When AlCo2Mo (P4/mmm, no. 123) is calculated with r2SCAN, the volume per atom is 11.9 Å³ per atom.

When half-Heusler CoTiAs is calculated with PBEsol, the E_f is -0.91 eV/atom.

We ran PET-OMAD-S (machine-learned potential) on HfNbC2 (P4/mmm) (remark: without LO-TO splitting) and found that its highest-frequency Γ mode without LO–TO splitting is 605 cm⁻¹.

When Cu (Fm-3m) (+1.5% biaxial strain in the (001) plane) is calculated with PBEsol, the electron-phonon resistivity at 300 K is 1.7 μΩ cm. In experiments on unstrained Cu (fcc, Fm-3m), the resistivity is 1.7 μΩ cm (293 K).

We ran PBE on magnesia (MgO) (Fm-3m, no. 225) and found that its hole conductivity effective mass (directional harmonic mean) is 0.853 m_e, its modulus of rigidity (Hill average) is 118.0 GPa, its Young's modulus (Voigt–Reuss–Hill average) is 280.5 GPa, its stiffness matrix element C11 is 270.2 GPa and its stiffness matrix element C12 is 90.03 GPa. In the lab, it shows a shear modulus of 130.3 GPa (cubic), a Young's modulus of 310 GPa (ceramic, typical value), a C11 of 293 GPa (single crystal) and a C12 of 95.08 GPa (NaCl type, single crystal, 298 K).

When BeTe (F-43m) (at 1 GPa) is calculated with LDA, the volume per atom is 21.1 Å³ per atom.

When Rb2CsCl3 (P-3m1, no. 164) is calculated with PBEsol (remark: doubtful), the hole conductivity effective mass (directional harmonic mean) is 1.491 m_e.

We ran SevenNet-0 (machine-learned potential) on ZrHfCO (P4/mmm, no. 123) and found that its compression modulus is 268 GPa.

We ran LDA on RhRu (P4/mmm, no. 123) and found that its density of states N(E) averaged over approximately E_F ± 0.4 eV is 1.116 states/eV per atom.

When CsCl-type InRh (Pm-3m, no. 221) is calculated with r2SCAN, the volume per atom is 16.4 Å³ per atom. As measured, InRh (Pm-3m) has a volume of 16.32 Å³/atom (diffraction).

When delta′-niobium mononitride (P63/mmc, no. 194) (+1% biaxial strain in the (0001) plane) is calculated with PET-MAD-S 1.6 (machine-learned potential), the E_strain is 4.172 meV atom⁻¹ and the average in-plane stress (σ_xx + σ_yy)/2 (tensile > 0) is 6.166 GPa.

When AlB2N2P (I-4m2) is calculated with PET-MAD-S 1.6 (machine-learned potential), the stiffness matrix element C44 is 191.4 GPa, the Poisson's ratio (Voigt–Reuss–Hill average) is 0.192, the Vickers hardness (empirical model) is 24.34 GPa, the polycrystalline longitudinal sound velocity is 11.54 km s⁻¹, the speed of sound (shear waves, polycrystal) is 7.126 km s⁻¹ and the Debye temperature Θ_D from the average sound velocity is 1110 K.

We ran GW (G0W0 from PBE) on rubidium telluride (Rb2Te) (Fm-3m, no. 225) (on the lattice of K2Te) and found that its computed E_g is 3.62 eV. Experiment gives unstrained Rb2Te (phase not stated) a band gap of 3.3 eV.

When rock-salt lanthanum monotelluride (-4.5% biaxial strain in the (111) plane) is calculated with PBE, the density of states N(E) averaged over approximately E_F ± 0.2 eV is 0.524 states/eV per atom, the mean Fermi velocity ⟨v_F⟩ is 7.998 10⁵ m/s and the average in-plane stress (σ_xx + σ_yy)/2 (tensile > 0) is -1.793 GPa.

When cadmium(II) chloride (CdCl2) (R-3m, no. 166) (+0.8% uniaxial strain along [11-20]) is calculated with HSE06@PBE, the computed E_g^dir is 4.882 eV. In experiments on unstrained CdCl2 (R-3m), the band gap is 6.4 eV (single crystal, near-normal-incidence reflectance).

We ran LDA on orthorhombic silicon disulfide (-2.4% biaxial strain in the (100) plane) and found that its E_strain is 7.016 meV atom⁻¹ and its average in-plane stress (σ_xx + σ_yy)/2 (tensile > 0) is -2.142 GPa.